DFT results

In the lab, Sb2SnTe4 (R-3m) at ambient pressure shows a volume of 31.94 Å³/atom (diffraction). r²SCAN+rVV10 predicts that Sb2SnTe4 (space group R-3m, No. 166) (under 3 GPa pressure) has a volume of 30.5 Å³ per atom.
r2SCAN predicts that B4GaNP4 (space group R3m, No. 160) has a volume of 12.0 Å³ per atom.
r2SCAN predicts that Ga6N4PAs (space group P3m1) has a volume of 14.4 Å³ per atom.
PBEsol+D3(BJ) gives CsHg2Te4Tl (space group I222, No. 23) (remark: doubtful: it relaxed to a cell whose proportions differ from the given one's by over 8%) a volume of 34.9 Å³ per atom.
HSE06+D3 predicts that ordered Mo0.75W0.25Se2 (space group R3m, No. 160) has a volume of 20.2 Å³ per atom.
Measurements on Au2Sr (Imma) find a volume of 24.15 Å³/atom (diffraction). OFR2 predicts that Au2Sr (space group P6/mmm, No. 191) has a volume of 24.8 Å³ per atom.
WC gives Ba2TiSnO6 (space group P4/mmm) a volume of 13.5 Å³ per atom.
SOGGA11 predicts that CoNi5 (space group P2/m, No. 10) ((100) plane strained biaxially by +0.5%) has a volume of 11.8 Å³ per atom.
Experiment gives BaBiO3 (C2/m) a volume of 16.35 Å³/atom (diffraction). LDA gives cubic perovskite BaBiO3 a volume of 16.0 Å³ per atom.
HISS gives Ba2IrO6 (space group Fm-3m, No. 225) ((110) plane strained biaxially by +3%) (remark: doubtful: the cell isn't fully relaxed) a volume of 15.5 Å³ per atom.
Measurements on C30H16N9 (P-1) at ambient pressure find a volume of 11.43 Å³/atom (100 K, diffraction). rVV10 predicts that C30H16N9 (space group P-1) (at 1 GPa) (remark: doubtful) has a volume of 10.4 Å³ per atom.
PBEsol gives CoFeGeRu (space group R3m, No. 160) a volume of 12.2 Å³ per atom.